Calculated properties

At the LDA level, Al6NAs5 in P3m1 shows a density of 3.751 g/cm3, an average nearest-neighbor distance of 2.299 Å, a lattice parameter a of 3.854 Å, a c of 18.94 Å and an average distance from the N site to its 4 nearest neighbors of 2.170 Å.

According to MACE-MPA-0 (machine-learned potential), TaNbC2 in Imm2 has a relative energy vs. P-6m2 ordering of -5.052 meV/atom.

In experiments on Sb2S3 (orthorhombic stibnite, Pnma), the band gap is 1.7 eV (single crystal, optical absorption). According to r2SCAN+D3(BJ), Sb2S3 in C2/m has a calculated VBM–CBM gap of 1.4 eV.

At the r²SCAN level, CuIn in R-3m (at p = 20 GPa) shows a mean atomic volume of 15 Å³/atom.